Simulation summary

| formula | symmetry | case | functional | result | experimental value |
|---|---|---|---|---|---|
| trigonal Ga5AlP6 | P3m1, #156 | - | PET-OMAD-S+D3(BJ) (machine-learned potential) | average κL at 300 K 53.74 W/(m K); in-plane (⊥ c) lattice thermal conductivity at 300 K 59.64 W/(m K); κL,c(300 K) 41.94 W/(m K); isotropic average of the lattice thermal conductivity tensor at 300 K in the absence of isotopic disorder 56.44 W/(m K) | - |
| orthorhombic vanadia | Pmmn, #59 | - | PET-MAD-S 1.6 (machine-learned potential) | average κL at 300 K 5.022 W/(m K); isotropic average of the lattice thermal conductivity tensor at 300 K in the absence of isotopic disorder 5.027 W/(m K) | thermal conductivity = 4.4 W/(m K) (298 K) |
| rhombohedral boron monoarsenide | R-3m, #166 | - | PET-OMat-S (machine-learned potential) | average κL at 300 K 177.1 W/(m K); in-plane (⊥ c) lattice thermal conductivity at 300 K 201.6 W/(m K); κL,c(300 K) 128.2 W/(m K); isotropic average of the lattice thermal conductivity tensor at 300 K in the absence of isotopic disorder 180.6 W/(m K) | BAs (F-43m): thermal conductivity = 1320 W/(m K) (295 K); BAs (zincblende, F-43m): thermal conductivity = 11.4 W/(cm K), thermal conductivity = 1180 W/(m K) (single crystal, 298 K, isotopically pure 11B, highest of many spots, time-domain thermoreflectance) |
| rhombohedral ScZnAlO4 | R3m, #160 | ε_[0001] = -2.4%, uniaxial | PET-OMat-S (machine-learned potential) | average κL at 300 K 10.64 W/(m K); in-plane (⊥ c) lattice thermal conductivity at 300 K 13.35 W/(m K); κL,c(300 K) 5.237 W/(m K); isotropic average of the lattice thermal conductivity tensor at 300 K in the absence of isotopic disorder 10.85 W/(m K) | - |